PBE0@PBE predicts that WMoS$_{2}$Se$_{2}$ (P1, #1) has a calculated widest gap near the Fermi level of 2.012 eV and a calculated gap between filled and empty levels of 2.012 eV. In experiments on WMoS2Se2 (alloy, P63/mmc), the optical gap is 1.74 eV (nanostructure, UV-Vis absorbance). PBE0 predicts that tungsten molybdenum sulfide (WMo$_{3}$S$_{8}$) (P$\bar{6}$m2, #187) has a calculated widest gap near the Fermi level of 1.985 eV and a calculated gap between filled and empty levels of 1.985 eV. PBE0 gives Ga4Al3Sb7 (Cm) a calculated widest gap near the Fermi level of 2.215 eV and a calculated gap between filled and empty levels of 2.215 eV. DFT-HSE06 gives Cl substituting for Se in 2H-WSe2 (P63/mmc) (under +4.5% of biaxial strain in the (0001) plane, 1 in 16) a calculated widest gap near the Fermi level of 0.357 eV, a calculated gap between filled and empty levels of 0.000 eV, a net spin moment of the cell of 1 μB and a largest spin moment on one atom of 0.395 μB. In the lab, undoped WSe2 (2H, P63/mmc) shows a band gap of 1.3 eV (time-resolved ARPES). DFT-r2SCAN gives O substituting for N (next to 1 Ge and 2 Si) in Ge$_{3}$Si$_{3}$N$_{8}$ (P$\bar{6}$, #174) (1 out of 24) (remark: doubtful: the cell isn't fully relaxed) a calculated widest gap near the Fermi level of 2.578 eV and a calculated gap between filled and empty levels of 0.000 eV. DFT-PBE gives a neutral Li vacancy in Li2PtH4 (I4/mmm) (28-atom cell) (remark: doubtful: the moment doesn't fit the electron count, so bands are partly filled on this k-mesh) a calculated widest gap near the Fermi level of 1.996 eV and a calculated gap between filled and empty levels of 0.000 eV. r2SCAN+rVV10 gives a neutral Mg monovacancy (site 2 of 4) in magnesium zinc sulfide (Mg$_{7}$ZnS$_{8}$) (Cmmm, #65) (32-atom supercell) (remark: doubtful: the moment doesn't fit the electron count, so bands are partly filled on this k-mesh) a calculated widest gap near the Fermi level of 2.522 eV and a calculated gap between filled and empty levels of 0.000 eV. DFT-PBEsol predicts that B$_{2}$AlAsSb$_{2}$ (P3m1, #156) has a calculated widest gap near the Fermi level of 0.593 eV and a calculated gap between filled and empty levels of 0.593 eV. HSE06@PBE predicts that a neutral Cd self-interstitial in Cd$_{3}$MgS$_{2}$Se$_{2}$ (Cmm2, #35) (32-atom supercell) has a calculated widest gap near the Fermi level of 1.323 eV and a calculated gap between filled and empty levels of 1.144 eV. HSEsol predicts that Sn substituting for Bi in a sheet of BiSbS3 (1 in 4) has a calculated widest gap near the Fermi level of 0.396 eV and a calculated gap between filled and empty levels of 0.000 eV. DFT-r2SCAN predicts that P substituting for Si (site 2 of 3) in GeSi$_{5}$C$_{5}$Sn (R3, #146) (1 out of 10) has a calculated widest gap near the Fermi level of 1.166 eV and a calculated gap between filled and empty levels of 0.000 eV. DFT-HSE06 gives a neutral S monovacancy in Pb$_{3}$S$_{2}$Se (Immm, #71) (30-atom supercell) a calculated widest gap near the Fermi level of 0.638 eV and a calculated gap between filled and empty levels of 0.638 eV. r2SCAN+D3(BJ)-ATM gives a neutral Te monovacancy (site 2 of 6) in BiSb$_{3}$Te$_{6}$ (P1, #1) (30-atom supercell) a calculated widest gap near the Fermi level of 0.531 eV and a calculated gap between filled and empty levels of 0.531 eV. When undoped BiSb3Te6 (alloy, R-3m) is measured, the band gap is 0.17 eV (FTIR absorption edge). DFT-r2SCAN gives copper aluminum chloride (CuAlCl$_{4}$) (P$\bar{4}$2c, #112) a calculated widest gap near the Fermi level of 3.119 eV and a calculated gap between filled and empty levels of 3.119 eV. In experiments on it, the optical gap is 4.39 eV (powder, diffuse reflectance). HSE06+D3(BJ) gives P substituting for O in HAlO2 (Pa-3) (1 in 16) a calculated widest gap near the Fermi level of 2.253 eV, a calculated gap between filled and empty levels of 2.200 eV, a net spin moment of the cell of 1 μB and a largest spin moment on one atom of 0.185 μB. DFT-r2SCAN gives a neutral S self-interstitial in wurtzite CdS (P6$_{3}$mc, #186) (36-atom supercell) a calculated widest gap near the Fermi level of 1.135 eV and a calculated gap between filled and empty levels of 1.135 eV. As measured, undoped CdS (greenockite, P63mc) has a band gap of 2.4 eV. PBE+D3(BJ) gives a neutral O monovacancy (next to 2 Mg and 2 Zn) in magnesium zinc oxide (MgZn$_{3}$O$_{4}$) (Amm2, #38) (32-atom supercell) a calculated widest gap near the Fermi level of 1.654 eV and a calculated gap between filled and empty levels of 1.654 eV. In experiments on Mg0.25Zn0.75O (alloy, wurtzite, P63mc), the band gap is 3.8 eV (film, 300 K, optical absorption). vdW-DF-cx predicts that Ga substituting for Si in Hg$_{2}$SiO$_{4}$ (Fddd, #70) (1 out of 4) (remark: doubtful: the moment doesn't fit the electron count, so bands are partly filled on this k-mesh) has a calculated widest gap near the Fermi level of 0.953 eV and a calculated gap between filled and empty levels of 0.000 eV. HSE06@PBE gives SiGeO4 (Cmmm) a calculated widest gap near the Fermi level of 4.532 eV and a calculated gap between filled and empty levels of 4.532 eV. DFT (LDA) predicts that tungsten molybdenum selenide (WMo$_{3}$Se$_{8}$) (Pmm2, #25) has a calculated widest gap near the Fermi level of 0.868 eV and a calculated gap between filled and empty levels of 0.868 eV. DFT-HSE06 gives N substituting for O (next to 3 Mg and 3 Zn) in magnesium zinc oxide (MgZnO$_{2}$) (R$\bar{3}$m, #166) (1 out of 16) a calculated widest gap near the Fermi level of 2.418 eV, a calculated gap between filled and empty levels of 0.000 eV and a largest spin moment on one atom of 0.461 μB. Experimentally, Mg0.5Zn0.5O (alloy) has a band gap of 4.5 eV (film). HSE06@PBE predicts that a neutral O monovacancy (site 7 of 10) in Mg$_{2}$AlInP$_{2}$O$_{10}$ (P2$_{1}$, #4) (32-atom supercell) has a calculated widest gap near the Fermi level of 3.884 eV and a calculated gap between filled and empty levels of 3.884 eV. r2SCAN+rVV10 gives WSeTe (P-6m2) a calculated widest gap near the Fermi level of 0.578 eV and a calculated gap between filled and empty levels of 0.578 eV. DFT (LDA) gives MgSnSSe (R3m) a calculated widest gap near the Fermi level of 0.281 eV and a calculated gap between filled and empty levels of 0.281 eV. DFT-HSE06 predicts that N substituting for O (site 3 of 3) in SiO$_{2}$ (Ima2, #46) (x_N = 12.5%) has a calculated widest gap near the Fermi level of 3.566 eV, a calculated gap between filled and empty levels of 2.881 eV, a net spin moment of the cell of 1 μB and a largest spin moment on one atom of 0.576 μB. In the lab, undoped SiO2 (phase not stated) shows a band gap of 9.0 eV (indirect). HSE06@PBE predicts that barium bismuth tantalum oxide (Ba$_{2}$BiTaO$_{6}$) (R$\bar{3}$, #148) has a calculated widest gap near the Fermi level of 3.689 eV and a calculated gap between filled and empty levels of 3.689 eV. Experimentally, Ba2BiTaO6 (R-3) has a band gap of 3.2 eV (film, 40 nm, optical absorption). PBE0@PBE predicts that neutral P on the Al site (site 4 of 4) in Al$_{4}$P$_{3}$Sb (Cm, #8) (32-atom supercell) has a calculated widest gap near the Fermi level of 1.369 eV and a calculated gap between filled and empty levels of 1.369 eV. r2SCAN+rVV10 gives Sb substituting for Te (site 6 of 7) in Mo$_{4}$SeTe$_{7}$ (P3m1, #156) (x_Sb = 4.76%) a calculated widest gap near the Fermi level of 0.223 eV and a calculated gap between filled and empty levels of 0.000 eV. PBE0@PBE gives neutral Ge on the Si site (site 1 of 2) in Ge$_{2}$Si$_{3}$O$_{10}$ (C2, #5) (30-atom supercell) a calculated widest gap near the Fermi level of 6.953 eV and a calculated gap between filled and empty levels of 6.953 eV. HSE06@PBE gives a neutral Ge-on-Si antisite (site 1 of 2) in SnGeSi2O8 (Cmm2) (24-atom cell) a calculated widest gap near the Fermi level of 4.308 eV and a calculated gap between filled and empty levels of 4.308 eV. DFT-PBE gives a neutral O interstitial in ferroelectric LiTaO3 (R3c) (40-atom cell) a calculated widest gap near the Fermi level of 3.227 eV and a calculated gap between filled and empty levels of 3.227 eV. Experimentally, undoped LiTaO3 (R3c) has a band gap of 4.7 eV. DFT-PBEsol predicts that Sb substituting for Si (site 2 of 2) in alpha-Si$_{3}$N$_{4}$ (1 out of 12) has a calculated widest gap near the Fermi level of 1.633 eV and a calculated gap between filled and empty levels of 0.050 eV. When undoped Si3N4 (P31c) is measured, the optical gap is 5.6 eV (powder, diffuse reflectance edge).